Simulation summary

At the DFT (PBE) level, SnSb (tin antimonide) (P4/mmm, #123) (+0.75% uniaxial strain along [110]) (remark: without LO-TO splitting) shows a top zone-centre optical mode of 104 cm-1.
According to DFT (PBE), ordered CdSe₀.₅Te₀.₅ (P3m1, #156) (remark: without LO-TO splitting) has a top zone-centre optical mode of 164 cm-1.
At the PBE+D3(BJ) level, orthorhombic arsenic (at 1 GPa) (remark: without LO-TO splitting) shows a top zone-centre optical mode of 251 cm-1. Experimentally, As (orthorhombic, black phosphorus type, Cmce) at ambient pressure has a highest zone-centre phonon of 258 cm⁻¹ (Raman spectroscopy).
According to SevenNet-0 (machine-learned potential), tungsten aluminum boride (WAlB₃) (Cm, #8) (remark: without LO-TO splitting) has a top zone-centre optical mode of 700 cm-1.
According to MACE-MPA-0 (machine-learned potential), TiZr2Ta5Si4 (Cmm2) (remark: without LO-TO splitting) has a top zone-centre optical mode of 336 cm-1.
According to PET-OMat-S (machine-learned potential), ordered Cd₀.₅Zn₀.₅P₂ (F222, #22) (remark: without LO-TO splitting) has a top zone-centre optical mode of 452 cm-1.
At the PET-OMat-S (machine-learned potential) level, rubidium silver chloride (RbAgCl₂) (P4/mmm, #123) (remark: without LO-TO splitting) shows a top zone-centre optical mode of 205 cm-1.
According to PET-OMAD-S (machine-learned potential), AuBiTe2 (P3m1) (remark: without LO-TO splitting) has a top zone-centre optical mode of 131 cm-1.
At the DFT-LDA level, Cs2GeBrI5 (I4mm) (on the lattice of Cs2SnBrI5) (remark: without LO-TO splitting) shows a top zone-centre optical mode of 188 cm-1.
According to PET-OMat-S (machine-learned potential), Ga₂InP₂As (Imm2, #44) (remark: without LO-TO splitting) has a top zone-centre optical mode of 348 cm-1.
At the DFT (PBE) level, strontium zirconium manganese oxide (Sr₂ZrMnO₆) (P4/mmm, #123) (remark: not the ground state; without LO-TO splitting) shows a top zone-centre optical mode of 776 cm-1.
At the MACE-MPA-0 (machine-learned potential) level, lithium thallium telluride (Li₃TlTe₃) (Pm-3m, #221) (remark: without LO-TO splitting) shows a top zone-centre optical mode of 158 cm-1.
According to PET-MAD-S 1.6 (machine-learned potential), AgInB4C4 (P2/m) (remark: without LO-TO splitting) has a top zone-centre optical mode of 1136 cm-1.
At the PET-MAD-S 1.6 (machine-learned potential) level, C₅Si₇ (Cm, #8) (remark: without LO-TO splitting) shows a top zone-centre optical mode of 896 cm-1.
At the DFT (PBEsol) level, HfSiGe₂ (P-4m2, #115) (remark: without LO-TO splitting) shows a top zone-centre optical mode of 328 cm-1.
At the MACE-MPA-0 (machine-learned potential) level, IrNi₃Ge₂Si₂ (Pm, #6) (remark: without LO-TO splitting) shows a top zone-centre optical mode of 361 cm-1.